DFT results

crystal & space group & case & functional & result & lab value \\
\hline
HgCsOF & Cmc2$_{1}$, no. 36 & - & hybrid DFT (HSE06) & calculated lowest direct bandgap 3.86 eV; crystal density 5.22 g cm⁻³; energy above the convex hull of competing phases 45 meV/atom & - \\
ReCs$_{2}$Cl$_{4}$F$_{2}$ & C2/m, no. 12 & - & hybrid DFT (HSE06) & calculated lowest direct bandgap 3.00 eV & - \\
Cs2GeF6 & Fm-3m & - & hybrid DFT (HSE06) & calculated lowest direct bandgap 8.86 eV & - \\
WHgBa$_{2}$O$_{6}$ & I4/m, no. 87 & - & HSEsol & calculated lowest direct bandgap 3.88 eV; crystal density 8.62 g cm⁻³; energy above the convex hull of competing phases 34 meV/atom & - \\
MnRb$_{2}$Cl$_{6}$ & Fm$\bar{3}$m, no. 225 & - & DFT (r2SCAN) & calculated lowest direct bandgap 1.51 eV & - \\
Ba$_{4}$Sb$_{2}$O & I4mm, no. 107 & - & hybrid DFT (HSE06) & calculated lowest direct bandgap 1.20 eV & - \\
Tc$_{2}$TiBa$_{3}$O$_{9}$ & P$\bar{3}$m1, no. 164 & - & DFT (r2SCAN) & calculated lowest direct bandgap 1.48 eV & - \\
KBPO4F & Cc & - & hybrid DFT (HSE06) & calculated lowest direct bandgap 8.70 eV & - \\
NaKSe & P6$_{3}$/mmc, no. 194 & - & hybrid DFT (HSE06) & calculated lowest direct bandgap 2.76 eV & - \\
BaZnF4 & Cmc21 & - & r2SCAN0 & calculated lowest direct bandgap 8.42 eV; crystal density 5.26 g cm⁻³; energy above the convex hull of competing phases 2 meV/atom & - \\
AuNa$_{5}$Sb$_{2}$ & P6$_{3}$/mmc, no. 194 & - & hybrid DFT (HSE06) & calculated lowest direct bandgap 0.99 eV & - \\
LiTlSe2 & P-4m2 & - & hybrid DFT (HSE06) & calculated lowest direct bandgap 1.15 eV & - \\
NbSc$_{2}$NaO$_{6}$ & R3, no. 146 & - & r2SCANh & calculated lowest direct bandgap 5.45 eV; crystal density 4.24 g cm⁻³ & - \\
PbF4 & I4/mmm & - & r2SCANh & calculated lowest direct bandgap 4.08 eV; crystal density 6.47 g cm⁻³ & density 6.7 g/cm³ (tetragonal, 298 K) \\
CoNi$_{3}$KO$_{8}$ & R$\bar{3}$m, no. 166 & nonmagnetic calculation & DFT (r2SCAN) & calculated lowest direct bandgap 0.98 eV & - \\
I-AuBr & - & - & hybrid DFT (HSE06) & calculated lowest direct bandgap 2.62 eV & - \\
ReAgO$_{4}$ & C2/m, no. 12 & - & hybrid DFT (HSE06) & calculated lowest direct bandgap 4.30 eV & - \\
CaBa$_{2}$F$_{6}$ & I4/mmm, no. 139 & - & r2SCAN0 & calculated lowest direct bandgap 9.78 eV; crystal density 4.54 g cm⁻³; energy above the convex hull of competing phases 58 meV/atom & - \\
TlVCl3 & P63/mmc & - & hybrid DFT (HSE06) & calculated lowest direct bandgap 3.55 eV & - \\
MoPO4 & Cmcm & - & hybrid DFT (HSE06) & calculated lowest direct bandgap 3.50 eV; crystal density 4.52 g cm⁻³ & - \\
Mg2C3 & Pnnm & - & DFT (r2SCAN) & calculated lowest direct bandgap 2.98 eV & - \\
AlNaPo$_{2}$ & I4/mcm, no. 140 & - & HSEsol & calculated lowest direct bandgap 1.48 eV; crystal density 6.40 g cm⁻³; energy above the convex hull of competing phases -47 meV/atom & - \\
CaPoF$_{6}$ & P$\bar{1}$, no. 2 & - & hybrid DFT (HSE06) & calculated lowest direct bandgap 6.26 eV; crystal density 5.21 g cm⁻³ & - \\
WCdRa$_{2}$O$_{6}$ & P$\bar{3}$m1, no. 164 & - & r2SCANh & calculated lowest direct bandgap 4.20 eV; crystal density 8.00 g cm⁻³; energy above the convex hull of competing phases 206 meV/atom & - \\
Sr3AlSb3 & Pnma & - & hybrid DFT (HSE06) & calculated lowest direct bandgap 0.77 eV; calculated band gap including spin-orbit coupling 0.59 eV & Sr3AlSb3 (Cmce): band gap 0.7 eV \\
Al$_{2}$BaSe$_{4}$ & P4/nbm, no. 125 & - & DFT-PBE & calculated lowest direct bandgap 3.10 eV & - \\
GaPO$_{4}$ & I$\bar{4}$, no. 82 & - & DFT (r2SCAN) & calculated lowest direct bandgap 5.84 eV & GaPO4 (P3121): band gap 7.1 eV \\
TiLi$_{4}$S$_{4}$ & I$\bar{4}$2m, no. 121 & - & hybrid DFT (HSE06) & calculated lowest direct bandgap 3.91 eV & - \\
FeCl$_{3}$ & R$\bar{3}$c, no. 167 & - & r2SCAN+U & calculated lowest direct bandgap 2.00 eV & - \\
Rb2AgF4 & Cmce & - & DFT (r2SCAN) & calculated lowest direct bandgap 1.05 eV & - \\
Al$_{3}$FeO$_{6}$ & Pc, no. 7 & - & DFT (r2SCAN) & calculated lowest direct bandgap 2.10 eV & - \\
BaSiN2 & Cmce & - & hybrid DFT (HSE06) & calculated lowest direct bandgap 4.28 eV & optical gap 4.1 eV (roughly, at an unstated temperature) \\